{"compound": "Al2Co3Si3O12 garnet", "method": "HSE06+D3", "remark": "D3 may have made this false", "calculated smallest direct gap [eV]": 5.06}
{"compound": "tetragonal BiOCl", "space_group": "P4/nmm", "system": "on the r2SCAN+rVV10 structure", "method": "CAM-B3LYP", "calculated smallest direct gap [eV]": 6.97, "measured": "smallest direct gap 3.5 eV (298 K, optical absorption)"}
{"compound": "calomel (mercurous chloride)", "method": "r2SCANh", "calculated smallest direct gap [eV]": 4.13}
{"compound": "Rb3Sb2Br9", "space_group": "P-3m1", "system": "r2SCAN+rVV10 optimized structure", "method": "PBEsol-1/2", "calculated smallest direct gap [eV]": 2.82, "measured": "optical gap 2.48 eV"}
{"compound": "CsSmGeSe4", "space_group": "P212121", "method": "r2SCAN", "remark": "4f levels left out", "calculated smallest direct gap [eV]": 2.13, "measured": "band gap 2.2 eV"}
{"compound": "LaSbS2Br2", "space_group": "P21/c", "method": "HSE06", "calculated smallest direct gap [eV]": 3.19}
{"compound": "calcium ferrite-type strontium indate", "system": "r2SCAN-optimized structure", "method": "G₀W₀@r2SCAN, plus r2SCAN's shift by spin-orbit coupling", "calculated smallest direct gap [eV]": 3.91, "measured": "band gap 3.6 eV (tunnel structure)"}
{"compound": "wolframite-type MgWO4", "space_group": "P2/c", "system": "on the r2SCAN structure", "method": "QSGW", "calculated smallest direct gap [eV]": 6.52, "measured": "band gap 4.06 eV (wolframite, monoclinic)"}
{"compound": "paramelaconite (Cu4O3)", "method": "HSEsol", "calculated smallest direct gap [eV]": 2.47, "measured": "Cu4O3 (paramelaconite, I41/amd): smallest direct gap 1.37 eV (film, 300 K, UV-Vis-NIR transmission and reflectance)"}
{"compound": "CaPtO3", "space_group": "Cmcm", "method": "BEEF-vdW", "calculated smallest direct gap [eV]": 1.35}
{"compound": "PbB4O7 (lead tetraborate)", "space_group": "Pmn21", "method": "r2SCAN+rVV10", "calculated smallest direct gap [eV]": 5.47}
{"compound": "OsTe2 (osmium ditelluride)", "space_group": "Pa-3", "system": "geometry optimized with HSE06", "method": "DD-r2SCANH", "calculated smallest direct gap [eV]": 0.53}
{"compound": "omeiite (OsAs2)", "space_group": "Pnnm", "method": "vdW-DF3-opt2", "calculated smallest direct gap [eV]": 0.89}
{"compound": "chalcopyrite CdSiAs2", "space_group": "I-42d", "system": "on the r2SCAN structure", "method": "DD-RSH-CAM with spin-orbit coupling", "calculated smallest direct gap [eV]": 1.46, "measured": "band gap 1.6 eV (chalcopyrite, 298 K)"}
{"compound": "SrMg3SiN4", "space_group": "I41/a", "system": "on the r2SCAN structure", "method": "LC-ωPBE", "calculated smallest direct gap [eV]": 9.45}
{"compound": "orthorhombic dicalcium germanide", "method": "optB88-vdW", "calculated smallest direct gap [eV]": 0.36}
{"compound": "chalcopyrite CuGaTe2", "space_group": "I-42d", "system": "on the r2SCAN+rVV10 structure", "method": "HSE06 with spin-orbit coupling", "calculated smallest direct gap [eV]": 1.14, "measured": "band gap 1.23 eV (chalcopyrite)"}
{"compound": "alpha-rhodium(III) oxide", "method": "B3LYP", "calculated smallest direct gap [eV]": 2.94, "measured": "Rh2O3 (III, Pbca): band gap 1.2 eV"}
{"compound": "hexagonal terbium indate", "space_group": "P63cm", "system": "r2SCAN-optimized structure", "method": "r2SCANh", "remark": "4f levels left out", "calculated smallest direct gap [eV]": 3.57}
{"compound": "orthorhombic perovskite samarium orthoferrite", "method": "HSE06", "remark": "4f levels left out", "calculated smallest direct gap [eV]": 3.62, "measured": "optical gap 2.06 eV"}
{"compound": "vacancy-ordered double perovskite Cs2TeBr6", "space_group": "Fm-3m", "method": "r2SCAN", "calculated smallest direct gap [eV]": 2.48}
{"compound": "magnesium aluminate spinel", "space_group": "Fd-3m", "system": "r2SCAN-optimized structure", "method": "QSGW with the vertex", "calculated smallest direct gap [eV]": 9.52}
{"compound": "ZrTe3O8", "space_group": "Ia-3", "method": "HSE06", "calculated smallest direct gap [eV]": 5.17}
{"compound": "tetragonal CsAuCl3 perovskite", "space_group": "I4/mmm", "system": "on the r2SCAN+rVV10 structure", "method": "evGW0", "calculated smallest direct gap [eV]": 1.35}
{"compound": "cubic vanadium nitride", "method": "B3LYP", "calculated smallest direct gap [eV]": 1.89}
{"compound": "defect chalcopyrite zinc indium telluride", "method": "HSEsol", "calculated smallest direct gap [eV]": 1.71, "measured": "smallest direct gap 1.87 eV (reflectivity)"}
{"compound": "defect chalcopyrite mercury gallium selenide", "method": "HSE06, corrected for spin-orbit coupling", "calculated smallest direct gap [eV]": 1.71, "measured": "smallest direct gap 1.95 eV (thiogallate, 300 K, optical)"}
{"compound": "MoBr3 (molybdenum tribromide)", "space_group": "Pmmn", "method": "r2SCANh", "calculated smallest direct gap [eV]": 2.99}
{"compound": "α-tin monoxide", "method": "r2SCAN", "calculated smallest direct gap [eV]": 2.36, "measured": "smallest direct gap 2.27 eV"}
{"compound": "InCdCsTe3", "space_group": "C2/c", "method": "B3LYP", "calculated smallest direct gap [eV]": 2.14, "measured": "band gap 1.78 eV (direct)"}
{"compound": "MnPS3 (manganese phosphorus trisulfide)", "space_group": "C2/m", "system": "r2SCAN+rVV10 optimized structure", "method": "mTASK", "calculated smallest direct gap [eV]": 3.06, "measured": "optical gap 3.0 eV (monoclinic)"}
{"compound": "orthorhombic zinc monoarsenide", "system": "r2SCAN-optimized structure", "method": "r2SCAN0", "calculated smallest direct gap [eV]": 2.21}